Calculated properties

formula, space group, case, method, remark, result, experimental value
TlSbF6, C2/m, "+1% biaxial strain in the (001) plane, other dimensions held", GGA-PBEsol, -, static k value 7.6, -
zirconium niobium carbide (ZrNb3C3), No. 160, -, r²SCAN, -, DOS near E_F (about ±0.2 eV) 0.510 states/eV per atom, -
Zn3S2Se, No. 44, -, evGW0@PBEsol, -, "calculated direct gap E_g,dir 3.116 eV", -
intermetallic Ir2RhCu, No. 99, -, optB88-vdW, -, DOS near E_F (about ±0.2 eV) 0.783 states/eV per atom; average band velocity magnitude at E_F 4.549 10⁵ m/s, -
Ge2As2Te5, No. 164, "biaxial ε_∥ = -0.8%, (10-10) plane", r2SCAN+rVV10, -, elastic strain energy 0.890 meV per atom; average in-plane stress (tensile positive) -0.656 GPa, -
MnCu2SiSe2Te2, No. 42, -, HSE, -, lowest zone-center optical phonon frequency (negative if imaginary) 49.88 1/cm, -
ZnNiO2, Pmmm, -, HSE, -, B_0 200 GPa, -
titanium germanide (Ti2Ge), No. 140, constrained to the Hf2Ge lattice, PBEsol+DMFT, -, largest persistent d-electron local moment in the paramagnet 0.148 Bohr magnetons; largest instantaneous d-shell magnetic moment 1.676 Bohr magnetons; m*/m_band 1.252, -
Ru2TiCN2, No. 8, -, r²SCAN, -, atomic volume 10.3 Å³ per atom, -
rubidium potassium thallium bromide (RbK2TlBr4), No. 10, constrained to the RbK2TlCl4 lattice, WC, -, "calculated direct gap E_g,dir 3.557 eV", -
intermetallic NiIn2, No. 225, "biaxial ε_∥ = +1%, (001) plane", GGA-PBEsol, -, atomic volume 19.4 Å³ per atom, -
hafnium platinum oxide (HfPtO4), No. 109, -, HSE, -, calculated energy gap 2.78 eV, -
cesium calcium lanthanum chloride (CsCaLaCl6), No. 149, -, r²SCAN, -, static k value 5.8, -
Al3GaAs3Sb, No. 156, "biaxial ε_∥ = +2.4%, (0001) plane", LDA, -, calculated energy gap 0.00 eV, -
SnPbAuI7, P1, -, vdW-DF-cx, -, "calculated direct gap E_g,dir 0.944 eV", -
tantalum niobium bismuth oxide (TaNbBi2O10), No. 38, -, N12, doubtful, orientationally averaged effective hole mass (harmonic average) 4.947 m_0, -
HfTaW2Mo4, P4/mmm, -, r²SCAN, -, ΔH_f -0.09 eV/atom, -
KLaTl2I6, R3, -, HSE, without LO-TO splitting, maximum zone-center phonon frequency (no LO-TO splitting) 126 1/cm, -
Mn3MgOTe3, No. 5, -, PBEsol+DMFT, -, largest persistent d-electron local moment in the paramagnet 4.798 Bohr magnetons; largest instantaneous d-shell magnetic moment 4.820 Bohr magnetons, -
potassium lanthanum sulfide, No. 166, uniaxial strain ∥ [1-100]: -1.5%, GGA-PBEsol, -, "lowest zone-center optical phonon frequency (negative if imaginary) 94.53 1/cm; relative permittivity ε_r (electronic contribution, averaged over directions) 4.879; isotropically averaged refractive index n(λ → ∞) 2.209", -
Rb2PdCl4, P4/mmm, -, LAK, doubtful, CBM effective mass 1.17 m_0, -
1T-palladium diselenide, -, external pressure of 2 GPa, optPBE-vdW, -, calculated energy gap 0.00 eV, "PdSe2 (layered pentagonal, Pbca) at ambient pressure: band gap = 0.49 eV (300 K, photoconductor spectral response)"
Cu4Zn2Si2SeS7, Pm, -, r²SCAN, -, atomic volume 18.3 Å³ per atom, -
tin lead silicide (Sn3Pb3Si2), No. 156, -, MACE-MPA-0 (machine-learned potential), -, G_H 8.32 GPa; E_Hill 22.96 GPa; C11 42.82 GPa; C12 24.98 GPa; C13 23.88 GPa; C33 59.90 GPa, -
copper gallium aluminum oxide (Cu2GaAlO4), No. 51, -, GGA-PBEsol, -, "lowest zone-center optical phonon frequency (negative if imaginary) 61.18 1/cm; relative permittivity ε_r (electronic contribution, averaged over directions) 5.874; isotropically averaged refractive index n(λ → ∞) 2.424", -
Co2Zn2Ge, P-3m1, -, PET-OMat-S (machine-learned potential), -, lowest zone-center optical phonon frequency (negative if imaginary) 107.7 1/cm, -
In5AlP3As3, P3m1, -, GGA-PBEsol, -, ΔH_f -0.23 eV/atom, -
CuAuAgSbSe4, No. 16, -, r²SCAN, -, atomic volume 23.4 Å³ per atom, -
intermetallic ZnInCd3, No. 8, -, HSE, -, ΔH_f 0.09 eV/atom, -
InAl2BNP3, No. 8, -, LDA, doubtful: it includes the strain energy of another functional's geometry, ΔE_mix vs. Cm Al3BNP3 and Cm In3BNP3 -57.00 meV per atom, -
NaLi2VS2Se2, Cmm2, -, HSE, doubtful: it includes the strain energy of another functional's geometry, ΔH_f -1.13 eV/atom, -
CrB-type scandium monosilicide, No. 63, uniaxial strain ∥ [010]: -1%, GGA-PBEsol, -, lowest zone-center optical phonon frequency (negative if imaginary) 190.6 1/cm, -